Simulation summary

DFT (LDA) run on AlB2 (space group P6/mmm), biaxially strained by +2.25% in the (10-10) plane (remark: without LO-TO splitting) finished: highest zone-center phonon = 992 cm⁻¹; vs expt.: unstrained AlB2 (hexagonal AlB2-type, P6/mmm): highest zone-centre phonon = 980 cm⁻¹ (Raman scattering)